DFT results

Formula; Symmetry; Case; measured; Theory; Remark; Result
MgCoO2; Pmmm; -1% biaxial strain in the (100) plane; -; PET-OMat-S (machine-learned potential); -; mean atomic volume 9.6 A^3/atom
Sr3GeS; P3m1; +3% biaxial strain in the (0001) plane, other dimensions held; -; SevenNet-l3i5 (machine-learned potential); -; "E(ε) − E(0) 12.37 meV/atom; mean biaxial stress (tension positive) 1.535 GPa"
TaNb5C6; P-6; +1% biaxial strain in the (0001) plane; -; DFT (r2SCAN); -; "lattice parameter a 5.364 angstrom; length of lattice vector c 5.951 angstrom; ρ_calc 8.034 g/cm3; average nearest-neighbour interatomic distance 2.171 angstrom; distance from niobium to the closest atom in its first coordination shell 2.149 angstrom; longest Nb–X distance (X = first-shell neighbor) 2.228 angstrom"
RuRh; R-3m; -; -; DFT-PBEsol; -; "lattice parameter a 2.662 angstrom; length of lattice vector c 13.11 angstrom; ρ_calc 12.63 g/cm3; average nearest-neighbour interatomic distance 2.662 angstrom; shortest interatomic distance involving Rh 2.662 angstrom"
ScGaN2; R-3m; -; -; TPSS; -; theoretical minimum direct energy gap 2.748 eV
WSTe; R3m; -; -; rVV10; -; mean atomic volume 22.2 A^3/atom
CoNiGeSi; P21/m; -3% biaxial strain in the (001) plane; -; DFT-PBEsol; -; "E(ε) − E(0) 21.40 meV/atom; mean biaxial stress (tension positive) -9.466 GPa"
Pt2Pd3RuSi3; Pm; -1.5% uniaxial strain along [100]; -; PET-OMat-S (machine-learned potential); -; mean atomic volume 14.6 A^3/atom
NaSr2LaTi4O12; P-42m; -; -; HSE03; -; theoretical E_gap 3.05 eV
Pt2STe; -; sheet, +1% uniaxial strain along a shortest lattice vector, other dimensions held; -; DFT (r2SCAN); -; electronic DOS in a window of about ±0.2 eV centered on the Fermi energy 0.529 states/eV per atom
V2NbN3; P-6m2; -; -; DFT-PBE; -; "ρ_calc 6.923 g/cm3; average nearest-neighbour interatomic distance 2.113 angstrom; lattice parameter a 2.830 angstrom; length of lattice vector c 8.189 angstrom; average of the 6 shortest interatomic distances from the V site 2.097 angstrom"
Sn3GeSe4; Pm; -1% biaxial strain in the (001) plane; -; rev-vdW-DF2; -; "hole effective mass (harmonic mean over directions) 0.208 m0; E(ε) − E(0) 1.557 meV/atom; mean biaxial stress (tension positive) -0.904 GPa"
Rb2Au2Ti2PN3; Fmm2; -; -; DFT-PBEsol; doubtful; E_f -0.46 eV/atom
α-Ge3N4; -; at 8 GPa; -; HSE06@PBE; -; theoretical E_gap 4.16 eV
westerveldite (FeAs); -; -; volume 13.82 Å³/atom (diffraction); MACE-MPA-0 (machine-learned potential); -; mean atomic volume 13.2 A^3/atom
Sb2O3; P42/mcm; -; Sb4O6 (senarmontite, Fd-3m): formation enthalpy -344.3 kcal/mol, or -1.493 eV/atom (298 K); revTPSS; doubtful: it includes the strain energy of another functional's geometry; E_f -1.07 eV/atom
B2CS; P3m1; -; -; DFT-PBE; -; average electron effective mass 0.98 m0
FeRu; Pm-3m; -; -; PW91; -; mean atomic volume 12.9 A^3/atom
In4P2AsSb; Pmm2; +1.5% uniaxial strain along [010]; -; DFT-PBE; -; "lattice parameter a 4.441 angstrom; length of lattice vector b 4.371 angstrom; length of lattice vector c 12.27 angstrom; ρ_calc 5.004 g/cm3; average nearest-neighbour interatomic distance 2.659 angstrom; distance from antimony to the closest atom in its first coordination shell 2.816 angstrom"
GeMoS4; Imma; -; -; rev-vdW-DF2; -; electronic DOS in a window of about ±0.4 eV centered on the Fermi energy 0.449 states/eV per atom
chalcopyrite MgSiAs2; -; -; band gap 1.83 eV; HSE06@PBE; -; theoretical E_gap 1.80 eV
TaRu3; Pm-3m; +1.5% uniaxial strain along [110], other dimensions held; -; DFT (r2SCAN); -; "electronic DOS in a window of about ±0.2 eV centered on the Fermi energy 1.083 states/eV per atom; average Fermi velocity 4.941 10⁵ m/s; E(ε) − E(0) 4.846 meV/atom; uniaxial stress (+ tensile, − compressive) 7.197 GPa"
InSbTe3; -; sheet, +3.2% biaxial strain in its plane; -; MS2; -; "E(ε) − E(0) 13.36 meV/atom; average in-plane stress (tensile positive) 2.179 N/m"
cubic CsO4Cl; -; +1% uniaxial strain along [110]; unstrained CsO4Cl (orthorhombic, Pnma): density 3.327 g/cm³ (277 K); DFT-PBE; -; "ρ_calc 2.910 g/cm3; average nearest-neighbour interatomic distance 1.790 angstrom; distance from chlorine to the closest atom in its first coordination shell 1.466 angstrom; longest Cl–X distance (X = first-shell neighbor) 1.467 angstrom"
Cu2InGaS4; I-4; -1.5% biaxial strain in the (001) plane; -; DFT-PBE; -; average electron effective mass 0.07 m0
19H-SiC; P3m1; +1.2% biaxial strain in the (0001) plane; unstrained SiC (6H, P63mc): band gap 3.0 eV (UV-Vis-NIR transmission); HSE06@PBE; -; theoretical E_gap 2.84 eV
PbSiCSn; R3m; on the lattice of GeSiCSn; -; r2SCAN+rVV10; -; electronic DOS in a window of about ±0.2 eV centered on the Fermi energy 0.288 states/eV per atom
cubic PdS2; -; -; -; r2SCAN+rVV10; -; electronic DOS in a window of about ±0.4 eV centered on the Fermi energy 0.546 states/eV per atom
GeSi11; Pmm2; -; -; DFT-PBEsol; -; mean atomic volume 20.3 A^3/atom
C3Si; P3m1; +2.4% shear strain between [0001] and [1-100]; -; PET-MAD-S 1.6 (machine-learned potential); -; "E(ε) − E(0) 3.426 meV/atom; shearing stress 5.545 GPa"
In2Al2AsPSb2; Pmm2; -3% uniaxial strain along [100]; -; PBE0; doubtful: the run may have ended in a false, metastable or unconverged electronic or spin state; theoretical E_gap 0.36 eV
InGaPSb; Pmm2; -1.6% biaxial strain in the (010) plane; -; DFT-PBEsol; without LO-TO splitting; ω_max(Γ) 306 1/cm